formula; space group; system; method; remark; result; measured
Cs2AgAuCd2Se4; C2/m; -; r2SCAN+D3(BJ)-ATM; doubtful: it includes the strain energy of another functional's geometry; energy of mixing from CsAuCdSe2 and CsAgCdSe2 in the Cmme structure -2.790 meV/atom; -
MgTaGe; P4/nmm; -; optB88-vdW; doubtful: it includes the strain energy of another functional's geometry; energy of formation -0.26 eV per atom; -
molybdenum ditelluride; P-6m2; -; rVV10; -; energy relative to the trigonal prismatic (2H) structure 12.29 meV/atom; -
CaFe3ZnAl; P2/m; -; r²SCAN; -; net moment 1.26 μB per atom; -
LiIO3; P63; at 2.5 GPa; r²SCAN; -; "mean lattice thermal conductivity at 300 K 3.408 W/(m K); lattice thermal conductivity across the c axis at 300 K 3.153 W/(m K); lattice thermal conductivity along the c axis at 300 K 3.917 W/(m K); mean lattice thermal conductivity at 300 K with a single isotope of each element 3.414 W/(m K)"; "LiIO3 (P63) at ambient pressure: thermal conductivity 1.27 W/(m K) (in the basal plane, 298 K), thermal conductivity 0.65 W/(m K) (along c, 300 K); LiIO3 (α, P63) at ambient pressure: thermal conductivity 1.27 W/(m K) (single crystal, in the basal plane)"
ZrVCSi; P-3m1; -; r²SCAN; -; "density 5.521 g/cm³; mean distance to the nearest neighbour 2.276 Å; lattice constant a 3.163 Å; lattice constant c 12.65 Å; mean distance from the Zr site to its 3 nearest neighbours 2.261 Å"; -
Fe2CoIr6; P-31m; -; optB88-vdW; -; net moment 0.75 μB per atom; -
CaAgCu; P4/nmm; -; GGA-PBEsol; -; "lowest optical phonon at the zone centre (negative if imaginary) 96.02 cm⁻¹; resistivity from phonons at 300 K (in the basal plane) 6.667 μΩ cm; resistivity from phonons at 300 K (along c) 16.13 μΩ cm; electron-phonon coupling constant λ 0.147; electrons' mean free path at 300 K 21.86 nm"; -